With MACE-MPA-0 (machine-learned potential), we obtain for GaAlSb2 (Pmc21) a formation energy of -0.17 eV per atom.
With AM05, we obtain for YPbPS (P4/mmm, #123) (+1.2% isotropic strain within the (001) plane) a density of states within about 0.2 eV of the Fermi level of 0.068 states/eV per atom.
Calculations on ordered MgSn0.5Si0.5N2 (I-4, #82) with PBE0 yield a theoretical smallest direct gap of 4.415 eV.
With rev-vdW-DF2, we obtain for ZrTi2N3 (P-3m1, #164) (-0.75% axial strain in the [0001] direction) a density of states within about 0.2 eV of the Fermi level of 0.364 states/eV per atom, an energy relative to the unstrained cell of 0.587 meV/atom and a uniaxial stress, positive in tension of -2.583 GPa.
Calculations on FeCoB2 (P2_1/m, #11) (under uniaxial strain of +1.5% in the [010] direction, other dimensions fixed) with PBE yield a density of states within about 0.2 eV of the Fermi level of 0.658 states/eV per atom, a spin polarisation near the Fermi level of -67.85 %, a largest spin moment on one atom of 1.108 μB, an energy relative to the unstrained cell of 2.414 meV/atom and a uniaxial stress, positive in tension of 6.549 GPa.
With PBEsol, we obtain for chromium tetraboride (Immm, #71) (+1% isotropic strain within the (010) plane) a density of states within about 0.2 eV of the Fermi level of 0.107 states/eV per atom, an energy relative to the unstrained cell of 3.346 meV/atom and a mean in-plane stress, positive in tension of 7.766 GPa.
With PBEsol, we obtain for barium indium oxide (Ima2, #46) (remark: doubtful) a hole mass (harmonic mean over directions) of 0.703 m_e.
Calculations on ZrMoN2 (P-6m2, #187) with PBE yield a density of 6.932 g/cm³, a mean distance to the nearest neighbour of 2.107 Å, a lattice constant a of 3.650 Å, a lattice constant c of 4.468 Å and a mean distance from the Zr site to its 4 nearest neighbours of 2.139 Å.
With LDA, we obtain for Cd2ZnSeTe2 (Imm2, #44) (under +4.5% shear between [010] and [001]) a hole mass (harmonic mean over directions) of 0.154 m_e, an energy relative to the unstrained cell of 4.357 meV/atom and a shear stress of 1.077 GPa.
Calculations on Sn2NCl (R-3m, #166) with PET-OMAD-S (machine-learned potential) yield an elastic constant C44 of 26.49 GPa, a Poisson's ratio (Hill average) of 0.353, a longitudinal speed of sound in a polycrystal of 3.783 km/s, a transverse speed of sound in a polycrystal of 1.803 km/s and an elastic Debye temperature of 223.3 K.
Calculations on PbTi2SnO6 (P4/mmm, #123) (pressure: 3 GPa) with PBEsol (remark: doubtful) yield a mean electron effective mass of 0.64 electron masses.
Calculations on Fe2PtNi (Cmmm, #65) (-3% isotropic strain within the (010) plane) with PBEsol yield a density of states within about 0.2 eV of the Fermi level of 0.700 states/eV per atom, a mean Fermi velocity of 3.891 10⁵ m/s, a spin polarisation near the Fermi level of -27.40 %, a largest spin moment on one atom of 2.614 μB and a mean in-plane stress, positive in tension of -12.54 GPa.
Calculations on ordered Zr0.25Ti0.75N (Pm-3m, #221) (-2% axial strain in the [001] direction) with GFN1-xTB (tight binding) yield a volume of 9.3 Å³ per atom.
Calculations on Zn2SeS (P-4m2) (+2% biaxial strain in the (001) plane, other dimensions held) with CHGNet 0.3.0 (machine-learned potential) (remark: without LO-TO splitting) yield a highest zone-center phonon frequency of 216 cm⁻¹.
Experiment gives SiO2 (P63/mmc) at ambient pressure a volume of 15.23 Å³/atom (diffraction). With PBE, we obtain for high tridymite (silicon dioxide) (pressure: 4 GPa) a volume of 17.1 Å³ per atom.
Calculations on GeTi2O6 (C2) with PBE (remark: doubtful) yield a mean electron effective mass of 1.81 electron masses.
With vdW-DF-C09, we obtain for ordered Cd0.5Hg0.5S0.5Te0.5 (P3m1, #156) (-1% isotropic strain within the (0001) plane) (remark: without LO-TO splitting) a highest zone-center phonon frequency of 269 cm⁻¹.
As measured, InSe (hexagonal layered) has a smallest direct gap of 1.4 eV. Calculations on monoclinic indium(II) selenide with r2SCAN+D3(BJ) yield a theoretical smallest direct gap of 1.397 eV.
Calculations on PbSnS2 (Cm, #8) (-1.5% isotropic strain within the (010) plane) with PBE yield a volume of 25.9 Å³ per atom.
With SevenNet-l3i5 (machine-learned potential), we obtain for Ta2Nb2CrN5 (C2/m, #12) a formation energy of -0.81 eV per atom.
In experiments on SiC (R3m), the volume is 10.36 Å³/atom (diffraction). With non-SCC DFTB (tight binding), we obtain for B1 carborundum a volume of 11.4 Å³ per atom.
With PET-OMat-S (machine-learned potential), we obtain for Ti3VSi4 (Pmmm) (+2.4% uniaxial strain along [100]) a volume of 14.3 Å³ per atom.
Measurements on Fe0.5Ni0.5 (alloy, Fm-3m) find a saturation moment per atom of 1.65 μB (magnetisation). Calculations on FeNi (R-3m, #166) with MS2 yield a net magnetic moment of 1.72 μB per atom.
Measurements on TiSi (FeB type, Pnma) find a density of 4.34 g/cm³. Calculations on titanium monosilicide (Cmmm, #65) with PBEsol yield a lattice constant a of 3.623 Å, a lattice constant b of 4.117 Å, a lattice constant c of 3.793 Å, a density of 4.458 g/cm³ and a mean distance to the nearest neighbour of 2.623 Å.